First-principles data

Q: What does PBEsol give for monoclinic Ti3VO8 [C2/m]?
A: The volume is 10.2 Å³ per atom.

Q: What does PBE give for HfZr3O8 [Amm2] (at 5 GPa) (remark: doubtful)?
A: The hole mass (harmonic mean over directions) is 1.686 m_e.

Task: estimate the r2SCAN result for tetragonal MnCoNi6 [P4/mmm].
Answer: magnetic moment 1.21 μB per atom

As measured, Co3Sn2S2 (R-3m) has a volume of 15.54 Å³/atom (diffraction).
Task: estimate the PBE result for shandite-type Co3Sn2S2 (no spin).
Answer: volume 15.7 Å³ per atom

As measured, unstrained HgTe (F-43m) has a band gap of 0 eV (a semimetal, at an unstated temperature).
Q: What does PBEsol0 give for wurtzite HgTe (on the lattice of CdTe) (remark: doubtful: the k-mesh, or the interpolation on it, may be too coarse)?
A: The calculated smallest direct gap is 0.597 eV.

Task: estimate the PET-OMat-S (machine-learned potential) result for Cd5HgS6 [Cm].
Answer: volume 26.3 Å³ per atom

Task: estimate the PET-MAD-S 1.6+D3(BJ) (machine-learned potential) result for tetragonal Ba2HfPbO6 [P4/mmm] (+3% biaxial strain in the (001) plane, other dimensions held).
Answer: lowest optical phonon at the zone centre (negative if imaginary) 41.64 cm⁻¹

Q: What does PET-OMAD-S (machine-learned potential) give for monoclinic ordered AlAs0.75Sb0.25 [Cm]?
A: The lowest optical phonon at the zone centre (negative if imaginary) is 58.72 cm⁻¹.

Q: What does PBEsol give for Cr3Nb2WN6 [Cmmm]?
A: The magnetic moment is 0.55 μB per atom.

Task: estimate the PBE+D3(BJ) result for monoclinic Bi3SbTe6 [Pm] (+1.5% biaxial strain in the (001) plane).
Answer: volume 33.6 Å³ per atom

When FePt (P4/mmm) is measured, the net moment is 1.7 μB/atom.
Q: What does PBEsol give for L10 FePt?
A: The magnetic moment is 1.59 μB per atom.

Task: estimate the vdW-DF-cx result for hexagonal MoFe6Co [P-6m2].
Answer: density of states within about 0.2 eV of the Fermi level 1.176 states/eV per atom